{"formula": "trigonal LiCeBe2H8", "sg": "P-3, #147", "xc": "HSE06 hybrid DFT", "computed minimum direct band gap [eV]": 3.39}
{"formula": "KCeP4O12", "sg": "P21/c", "xc": "r2SCAN+U", "3p orbital population per P atom (occupied states)": 1.0, "band center ε_3p − E_VBM of occupied P states [eV]": -7.58, "2p orbital population per O atom (occupied states)": 4.8, "band center ε_2p − E_VBM of occupied O states [eV]": -5.23}
{"formula": "triclinic C10H14MnO9", "sg": "P-1, #2", "xc": "HSE06 hybrid DFT", "computed band gap [eV]": 4.61}
{"formula": "AgZnF4", "sg": "P21/c", "xc": "r2SCAN meta-GGA", "V/N [Å^3/atom]": 12.9}
{"formula": "hexagonal Sr2Ag2AsP", "sg": "P-6m2, #187", "xc": "r2SCAN meta-GGA", "shear modulus μ [GPa]": 37.0, "elastic modulus [GPa]": 91.6, "transverse contraction ratio": 0.24, "crystallographic density Dx [g/cm³]": 5.70, "bulk modulus [GPa]": 55.3, "universal elastic anisotropy index": 0.34}
{"formula": "BaNiSi", "sg": "P213", "xc": "r2SCAN meta-GGA", "electric field gradient Vzz at Ba [×10²¹ V/m²]": -5.90, "quadrupole asymmetry parameter for barium": 0.00, "Ba quadrupolar coupling magnitude [MHz]": 33.7, "highest Ba NQR frequency [MHz]": 16.8, "electric field gradient Vzz at Ni [×10²¹ V/m²]": 2.41, "quadrupole asymmetry parameter for nickel": 0.00}
{"formula": "WO3", "sg": "R-3c", "xc": "r2SCAN meta-GGA", "V/N [Å^3/atom]": 13.1, "experimental value": "WO3 (P21/c): volume = 13.24 Å³/atom (diffraction)"}
{"formula": "ThAl2", "sg": "P6/mmm", "xc": "r2SCAN meta-GGA", "average net Bader charge per Th atom [e]": 1.39, "average net Bader charge per Al atom [e]": -0.70}
{"formula": "Ca8Mg2Ir", "sg": "C2/m", "xc": "r2SCAN meta-GGA", "B0 [GPa]": 24}
{"formula": "PbNdInCl6", "sg": "P-31c", "xc": "HSE06 hybrid DFT", "remark": "4f levels left out", "computed band gap [eV]": 4.31}
{"formula": "tetragonal MgPd", "sg": "P4/mmm, #123", "xc": "r2SCAN meta-GGA", "minimum magnesium–palladium bond distance d_min [Å]": 2.73}
{"formula": "rhombohedral Fe3Te4", "sg": "R-3, #148", "xc": "r2SCAN meta-GGA", "elastic constant C15 [GPa]": -0.2}
{"formula": "tetragonal Li2Pd2Cd2InSn", "sg": "P-4m2, #115", "case": "Sn-119 Moessbauer spectrometry", "xc": "r2SCAN meta-GGA", "Sn isomer shift relative to CaSnO3 or SnO2 [mm/s]": 1.80, "Sn quadrupole splitting [mm/s]": -0.11}
{"formula": "tetragonal Rh5Ir4Zn", "sg": "P4/mmm, #123", "xc": "r2SCAN meta-GGA", "formation enthalpy [eV atom⁻¹]": -0.08}
{"formula": "triclinic C12H9NO4", "sg": "P-1, #2", "xc": "r2SCAN+rVV10", "energy above the convex hull [meV atom⁻¹]": 255, "cohesion energy [eV atom⁻¹]": 5.26, "crystallographic density Dx [g/cm³]": 1.55}
{"formula": "Ta2VW3", "sg": "P4/mmm", "xc": "r2SCAN meta-GGA", "optical reflectivity R at 450 nm [%]": 52, "optical reflectivity R at 550 nm [%]": 52, "optical reflectivity R at 633 nm [%]": 54, "optical reflectivity R at 650 nm [%]": 56}